Within r²SCAN+rVV10, MnPS3 (space group C2/m) is found to have a largest spin moment on one atom of 4.353 μB. In the lab, it shows an ordered moment of 4.43 μB (monoclinic layered, antiferromagnetic, for Mn, neutron powder diffraction).
Within rSCAN, CaMn2As2 (space group P-3m1) is found to have a largest spin moment on one atom of 4.028 μB.
Within PBE+U, Sr5Co2MoO10 (space group I4/mmm) is found to have a largest spin moment on one atom of 2.220 μB.
An isolated sheet of NiTiO2Br2 was studied in GGA-PBE, where its largest spin moment on one atom equals 1.477 μB.
9R-BaMnO3 was studied in LDA+U (remark: not the ground state), where its largest spin moment on one atom equals 2.954 μB. As measured, BaMnO3 (P63/mmc) has an ordered moment of 1.31 μB (for Mn, 1.7 K, neutron powder diffraction).
GdAgCu5 (space group R-3m) was studied in PBE+U, where its largest spin moment on one atom equals 6.940 μB.
An isolated sheet of CrSBr was studied in r2SCAN meta-GGA, where its largest spin moment on one atom equals 3.063 μB.
Cs3CoBr5 (space group I4/mcm) was studied in TPSS, where its largest spin moment on one atom equals 2.427 μB.